Calculations on NaPb2Fe2N3 [C2/c, #15] with r²SCAN yield a volume per atom of 18.9 Å³ per atom.
With HSE, we obtain for AgSbSeS [R3m] a volume per atom of 22.6 Å³ per atom.
With GGA-PBEsol, we obtain for PbCd2ZnSe4 [Cm, #8] a volume per atom of 28.2 Å³ per atom.
Calculations on CaCu2O3 [Pmmn, #59] (under uniaxial strain of +1.5% in the [100] direction) with r²SCAN yield a volume per atom of 12.2 Å³ per atom.
Calculations on Hg5ZnS2Te4 [P3m1, #156] (under uniaxial strain of -1% in the [1-100] direction) with PET-OMat-S (machine-learned potential) yield a volume per atom of 32.2 Å³ per atom.
With GGA-PBEsol, we obtain for Lu3ZnN [P4/mmm] a volume per atom of 18.5 Å³ per atom.
With PET-MAD-S 1.6 (machine-learned potential), we obtain for PtPd3Ge4 [Pm, #6] a volume per atom of 16.3 Å³ per atom.
Calculations on Pt6Mn5Cu [C2/m, #12] with r²SCAN (remark: not the ground state) yield a volume per atom of 14.9 Å³ per atom.
When C6H12N3OP (R3m) is measured, the volume is 7.89 Å³/atom (diffraction). Calculations on C6H12N3OP [R3m] with r2SCAN+D3(BJ) yield a volume per atom of 7.7 Å³ per atom.
With MACE-MPA-0 (machine-learned potential), we obtain for CaIrCoSi2 [F222] (F222 order) a volume per atom of 16.0 Å³ per atom.
Calculations on PbAu2SiS4 [I222] with PET-MAD-S 1.6 (machine-learned potential) yield a volume per atom of 24.2 Å³ per atom.
Calculations on Nb6NiPt [Pm-3] with PET-OMat-S (machine-learned potential) yield a volume per atom of 17.1 Å³ per atom.